Computed values

O'3-NaNiO2 by r²SCAN -> B0 132 GPa [experiment: bulk modulus = 119.6 GPa (monoclinic Jahn-Teller distorted layered, 290 K, high-pressure neutron powder diffraction)]
orthorhombic Bi2InSe4I (Cmcm) by r²SCAN+rVV10 -> B0 29 GPa